Computed values

* Pd3Sn (I4/mmm): r²SCAN cell volume per atom 16.0 Å³ per atom [observed: Pd3Sn (Pm-3m): volume 15.61 Å³/atom (diffraction)]
* Zn3Cd3S5Se (P3m1): r²SCAN cell volume per atom 22.9 Å³ per atom
* AlGa2B2Sb5 (R3m): SCAN+rVV10 cell volume per atom 24.3 Å³ per atom
* VMoS3Se (P1): rVV10 cell volume per atom 18.7 Å³ per atom